DFT results

- BiGa2SbSe3Te3, 2D slab: DFT (LDA) (remark: doubtful) CBM depth below vacuum 4.90 eV
- Ni5PdSn2 (Pmm2): DFT-PBE DOS near EF (about ±0.2 eV) 0.648 states/eV per atom
- MgZn5O6 (P3m1), +1% biaxial strain in the (0001) plane: PBE+D3 (remark: doubtful: the differences between the cells may be largely numerical noise or rounding) harmonic mean of the directional hole effective masses 0.665 m_0
- MoSe3TeTi (P21/m), -1% uniaxial strain along [100]: r2SCAN+rVV10 DOS near EF (about ±0.4 eV) 0.281 states/eV per atom
- t-O2Zr: PET-OMAD-S (machine-learned potential) (remark: without LO-TO splitting) ω_max(Γ) 632 cm-1; vs measured: highest zone-centre phonon = 648 cm⁻¹ (tetragonal, powder, Raman spectroscopy)
- K4Sb2Zn (C2221): DFT-r2SCAN formation energy per atom -0.56 eV per atom
- N2SSiSr6 (P4/mmm): PET-MAD-S 1.6 (machine-learned potential) frequency of the lowest Γ-point optical mode (negative values denote imaginary frequencies) -64.28 cm-1
- Ca2NF (P-3m1): PET-MAD-S 1.6 (machine-learned potential) mean atomic volume 15.6 Å³ per atom